DFT results

We ran r2SCANh on NaLi₂H₃ (space group P3̄m1, #164) and found that its calculated least direct gap is 5.07 eV and its density is 1.11 g/cm³. When Mg(ClO2)2 (space group Ccce) is calculated with HSE, the calculated least direct gap is 4.29 eV. When beta-GaO(OH) (space group Pmn21) is calculated with r²SCAN, the calculated least direct gap is 4.07 eV. Measurements on GaO(OH) (Pnma) find a band gap of 5.27 eV (film). We ran r2SCAN+rVV10 on ZrSnF₆ (space group P2/c, #13) and found that its calculated least direct gap is 4.25 eV.